First-principles data

r2SCAN+rVV10 gives the Ti2MoTe2S4(0001) surface (R-3m) a work function of 5.0 eV. r2SCAN+rVV10 gives TaCu3Po4 (P-43m) a volume of 27 Å³ per atom. r2SCAN+rVV10 gives the (130) surface of CdBe4Te5 (I-4) a surface energy of 0.6 J/m². r²SCAN predicts that the NaCl-type HfC(100) surface has an adsorption energy of whole CH4 in r2SCAN of -0.11 eV. r²SCAN gives KNdW2O8 (I-4) a volume of 14 Å³ per atom. In experiments on KNdW2O8 (C2/m), the volume is 13.91 Å³/atom (diffraction). r²SCAN predicts that Hf5TlPbB8 (P3m1) has a formation energy of -0.8 eV per atom. r²SCAN predicts that WMnB (Pnma) has a shear modulus of 203 GPa and a Young's modulus of 500 GPa. HSEsol predicts that Mg4Te3S (Pmm2) has a calculated least direct gap of 2.64 eV, a calculated band gap with spin-orbit coupling of 2.46 eV, a density of 3.55 g/cm³ and an energy above competing phases of 45 meV/atom. r2SCAN+rVV10 gives AgBe6Au11O24 (P-1) a magnetic moment of 0.0 μB per atom. r²SCAN predicts that MnGa3Nb11MoO36 (P1) has a bulk modulus of 99 GPa. r²SCAN predicts that K3Ta8Te4Se6S6 (P-6m2) (remark: the magnetic order is undecided) has a magnetic moment of 0.0 μB per atom. r2SCAN+rVV10 gives HfTe4 (P4/mcc) a shear modulus of 25 GPa and a Young's modulus of 60 GPa.